r2SCAN meta-GGA predicts that Zr2CH in P3m1 has a calculated band gap of 0.00 eV.

r2SCAN meta-GGA predicts that GaAg2BO4 in I-4 has a volume of 11.2 Å³/atom.

r2SCAN meta-GGA gives the (001) InNbHf2 surface in P4/mmm (remark: on the Hf side of (001), O next to Hf, H to Hf and Nb) an energy of H2O's fragments side by side in r2SCAN of -2.73 eV.

the study of a defect (r²SCAN, along one configuration coordinate) predicts that aluminum-site iron in Al2Cu2Se3S in C2 has a width of the defect's emission band at half its height, at 300 K of 0.17 eV.

the study of adsorption in HSE06+D4 (starting from r²SCAN's structures) gives the (001) CuZrGeAs surface in P4/nmm an adsorption energy of OH by HSE06+D4 of -0.289 eV.

r2SCAN meta-GGA gives Sc4Bi3Te in Pm-3m a density of 7.25 g/cm³, an energy above competing phases of 17 meV/atom, a cohesive energy of 4.11 eV/atom and a states at Fermi level of 0.31 per eV per atom.

r²SCANh gives VZn7Hg8O16 in C2/m a density of 9.25 g/cm³ and an energy above competing phases of 119 meV/atom.

r2SCAN meta-GGA predicts that MgCd2S3 in Cmc21 has a volume of 24.4 Å³/atom.

r²SCAN+U predicts that FeAs2O6 in P-31m has a largest atomic moment of 3.55 μB, a magnetisation of 0.00 T and a lead of parallel spins over the best other order of -4 meV per magnetic atom.

r2SCAN meta-GGA gives AlTi6C4 in Cmcm a shear modulus of 137 GPa and a Young's modulus of 332 GPa.

r²SCAN+rVV10 predicts that PdScGe in P-62m has a shear modulus of 63 GPa and a Young's modulus of 164 GPa.

r²SCAN+U predicts that V16Ti7ZrO32 in I-42m has a formation energy of -2.70 eV/atom.

a calculation of effective masses (r²SCAN on HSE06's structure, without spin-orbit coupling) gives Sr3Al3N5 in P-1 a holes' distance to the next band at their edge of 0.23 eV.

DFT (PBEsol) gives the (041) surface of Hf3Co in Cmcm (no spin) a surface energy of 2.06 J/m2.

HSE06 hybrid DFT predicts that AlCuOSe in P4/nmm has a volume of 13.5 Å³/atom.

r2SCAN meta-GGA gives the (-113) Zr15N16 surface in P-1 a work function of 2.20 eV.

r2SCAN meta-GGA gives Pt4NaSi4 in I422 a density of 9.57 g/cm³, an energy above competing phases of -58 meV/atom, a cohesive energy of 5.46 eV/atom and a states at Fermi level of 0.13 per eV per atom.

r2SCAN meta-GGA gives Ga3MnMg2 in Cmcm a volume of 16.9 Å³/atom.

r²SCAN+rVV10 gives the (001) CuY2Sb4 surface in P-4m2 a surface energy of 0.87 J/m2.

HSEsol gives Cd8Si8Sb15O in C2 a density of 5.48 g/cm³ and an energy above competing phases of 156 meV/atom.

r2SCAN meta-GGA predicts that the (21-34) TaCa3O6 surface in R-3 (remark: perhaps lowered by a distortion) has a surface energy of 0.65 J/m2.

r2SCAN meta-GGA gives the (-111) surface of Ba8W7MoN24 in P1 (remark: may be polar) a surface energy of 0.60 J/m2.

r2SCAN meta-GGA gives MoIn6O12 in R-3 an energy of a vacancy of O in a face of 3.11 eV.

r2SCAN meta-GGA gives the (111) Pd13B2 surface in P-1 a surface energy of 1.69 J/m2.

r²SCAN+rVV10 gives defect chalcopyrite ZnGa2Te4 in I-4 an elongation of the equilibrium shape of 1, a flatness of the equilibrium shape of 1, a share of the equilibrium shape on its main form of face of 45 %, a mean surface energy of the equilibrium shape of 0.52 J/m², a formation energy of a 5 nm particle of -0.322 eV per atom and a sphericity of the equilibrium shape of 0.943.

the study of a defect (r²SCAN, against HSE06's band edges) predicts that germanium-site cobalt in Ge3Si13 in P1 has a defect's formation energy in mid-gap, under the growth that favours it of 3.03 eV.

HSE06 hybrid DFT gives Sb2Te3O9 in P21/c a formation energy of -1.00 eV/atom.

HSE06+D3 gives SnInSe3 in P-31m a volume of 26.3 Å³/atom.

HSE06 hybrid DFT predicts that VY2O5 in C2/c (remark: the magnetic order is undecided) has a largest atomic moment of 0.71 μB, a magnetisation of 0.10 T and a lead of parallel spins over the best other order of 0.0 meV per magnetic atom.

r²SCAN+rVV10 predicts that beta-TeO2 in Pbca has a volume of 15.2 Å³/atom. When TeO2 (Pbca) is measured, the volume is 15.36 Å³/atom (diffraction).

HSE06 hybrid DFT gives RuTe8S7O32 in P1 a calculated band gap of 2.63 eV.

HSE06 hybrid DFT predicts that GaCu2Se3 in Cc has a calculated band gap of 0.00 eV.